First-principles data

CoPdInSb (space group Pmn2₁); DFT-PBEsol; formation energy from the elements: -0.23 eV/atom
Pd₅Cu₃ (space group P4/mmm); MACE-MPA-0 (machine-learned potential); formation energy from the elements: -0.09 eV/atom
TiRhCoZn (space group F4̄3m); RPA@PBEsol (remark: doubtful: it includes the strain energy of another functional's geometry); formation energy from the elements: -0.53 eV/atom
Mn₂FeMoO₆ (space group R3); DFT (r2SCAN) (remark: doubtful: the run may have ended in a false, metastable or unconverged electronic or spin state); formation energy from the elements: -1.92 eV/atom
CoAl₂Si₂ (space group C2/m); TM (remark: doubtful: it includes the strain energy of another functional's geometry); formation energy from the elements: -0.33 eV/atom
Hg5Se4Te (space group R3m); PET-MAD-S 1.6 (machine-learned potential); formation energy from the elements: -0.24 eV/atom
SnGe4C (space group Cm); DFT (r2SCAN); formation energy from the elements: 0.38 eV/atom
Rb₂TlAs (space group Amm2); RPA@r²SCAN; formation energy from the elements: -0.36 eV/atom
AuInO₂ (space group R3̄m); DFT (LDA) (remark: doubtful: it includes the strain energy of another functional's geometry); formation energy from the elements: -1.27 eV/atom
CdI2-type GeS₂; rev-vdW-DF2; formation energy from the elements: -0.33 eV/atom; vs observed: GeS2 (P21/c): formation enthalpy -125 kJ/mol, or -0.431 eV per atom (at 298 K, by fluorine bomb calorimetry)
MgTa2S4 (space group Pnnm); SOGGA; formation energy from the elements: -1.29 eV/atom
NiAlAsSe (space group R3m); RPA@r²SCAN (remark: doubtful: it includes the strain energy of another functional's geometry); formation energy from the elements: -0.34 eV/atom